{"compound": "WMoTe4", "space_group": "P-3m1", "method": "rev-vdW-DF2", "volume [A^3/atom]": 25}
{"compound": "La2MoN2O2", "space_group": "P-6m2, no. 187", "system": "under 10 GPa", "method": "MACE-MPA-0 (machine-learned potential)", "volume [A^3/atom]": 15}
{"compound": "Mn2MgB2", "space_group": "Cmmm, no. 65", "method": "PBEsol", "volume [A^3/atom]": 10}
{"compound": "ordered Ga0.5Al1.5O3", "space_group": "R3, no. 146", "system": "uniaxial strain ∥ [11-20]: -2%", "method": "PBEsol", "volume [A^3/atom]": 9}
{"compound": "BAlN2", "space_group": "P-6m2, no. 187", "method": "PBE", "volume [A^3/atom]": 10}
{"compound": "FePt2Ni", "space_group": "P4/mmm", "method": "PBEsol", "volume [A^3/atom]": 13}
{"compound": "lonsdaleite germanium", "method": "Tersoff (force field)", "volume [A^3/atom]": 23, "experiment": "Ge (Fd-3m): volume = 22.64 Å³/atom (298 K, diffraction)"}
{"compound": "Fe2Co3Ni3", "space_group": "P4mm, no. 99", "method": "MACE-MPA-0 (machine-learned potential)", "volume [A^3/atom]": 11}